Calculated properties

triclinic vanadium oxide V$_2$O$_5$ in P$\bar{1}$, point defect Lu$_{\mathrm{V}}$ (5-fold site), 1-in-8 replacement by TPSSh (remark: doubtful: the moment doesn't fit the electron count, so bands are partly filled on this k-mesh) → computed widest gap near the Fermi level 1.357 eV, computed gap between filled and empty levels 0.000 eV, net spin moment of the cell 1.25 μB, largest spin moment on one atom 0.892 μB; vs observed: undoped V2O5 (orthorhombic layered (Pmmn)): optical gap = 2.3 eV (single crystal, 300 K, transmission EELS)
orthorhombic CaCoOS in Cmc2$_1$, point defect H$_{\mathrm{i}}^{0}$, simulation box of 32 atoms by DFT (r2SCAN) → computed widest gap near the Fermi level 0.309 eV, computed gap between filled and empty levels 0.309 eV
SnSi4 in Imma, neutral Si interstitial, 50-atom cell by PBEsol0 (remark: doubtful) → computed widest gap near the Fermi level 0.558 eV, computed gap between filled and empty levels 0.558 eV, net spin moment of the cell 0.000 μB
orthorhombic potassium gold phosphide K$_2$AuP in Cmcm by DFT (LDA) → computed widest gap near the Fermi level 0.787 eV, computed gap between filled and empty levels 0.787 eV
1T-HfSe$_2$, point defect S$_{\mathrm{Se}}$, 1-in-18 replacement by HSE06+D3(BJ) → computed widest gap near the Fermi level 1.203 eV, computed gap between filled and empty levels 1.203 eV; vs observed: undoped HfSe2 (P-3m1): band gap = 1.1 eV
monoclinic hafnium sulfide HfS$_3$ in P2$_1$/m by HSE06+D3 → computed widest gap near the Fermi level 1.924 eV, computed gap between filled and empty levels 1.924 eV; vs observed: optical gap = 2.8 eV (ZrSe3 type, optical absorption)
orthorhombic barium indium oxide Ba$_2$In$_2$O$_5$ in Pmm2, point defect V$_{\mathrm{O}}^{0}$ (site 4 of 4), simulation box of 36 atoms by r2SCAN+rVV10 → computed widest gap near the Fermi level 1.795 eV, computed gap between filled and empty levels 1.795 eV; vs observed: Ba2In2O5 (Ima2): optical gap = 2.94 eV (at an unstated temperature, by diffuse reflectance spectroscopy, on a polycrystal)
triclinic MgHg$_5$SeTe$_5$ in P1 by hybrid DFT (HSE06) → computed widest gap near the Fermi level 0.203 eV, computed gap between filled and empty levels 0.203 eV
monoclinic gallium aluminum nitride Ga$_5$Al$_3$N$_8$ in Pm, point defect In$_{\mathrm{Ga}}$ (site 2 of 5), x_In = 10% by DFT (r2SCAN) → computed widest gap near the Fermi level 2.696 eV, computed gap between filled and empty levels 2.696 eV
orthorhombic HgB$_4$O$_7$ in Pmn2$_1$, point defect V$_{\mathrm{O}}^{0}$ (site 1 of 4), simulation box of 48 atoms by DFT (r2SCAN) → computed widest gap near the Fermi level 2.290 eV, computed gap between filled and empty levels 0.000 eV
monoclinic YZnGeN$_3$ in Cc by r2SCAN-L → computed widest gap near the Fermi level 2.475 eV, computed gap between filled and empty levels 2.475 eV
orthorhombic SiO$_2$ in Ibam, point defect Ga$_{\mathrm{Si}}$ (site 1 of 2), 1-in-18 replacement by DFT (r2SCAN) → computed widest gap near the Fermi level 5.950 eV, computed gap between filled and empty levels 0.020 eV; vs observed: undoped SiO2 (phase not stated): band gap = 9.0 eV (300 K)